hybrid DFT (HSE06) predicts that L12 Mn3Pt has a volume of 16.2 Å³ per atom. In the lab, it shows a volume of 14.08 Å³/atom (diffraction).
LAK gives rock-salt YAs (space group Fm-3m) a volume of 25.6 Å³ per atom. When it is measured, the volume is 24.21 Å³/atom (diffraction).
PBEsol+D3(BJ) gives Ca3SiS (space group Imma) a volume of 26.3 Å³ per atom.
r2SCAN+D3(BJ)-ATM gives LuCuO2 (space group R-3m) a volume of 14.4 Å³ per atom.
hybrid DFT (HSE06) gives InBNP (space group P3m1) (at 5 GPa) a volume of 13.3 Å³ per atom.
r2SCAN+D3(BJ)-ATM gives YInCu2Te4 (space group P2/m) a volume of 27.6 Å³ per atom.
DFT (LDA) gives Sc4As3S (space group Cmmm) a volume of 18.6 Å³ per atom.
DFT-PBEsol predicts that ZrTiSi (space group Ima2) has a volume of 17.1 Å³ per atom.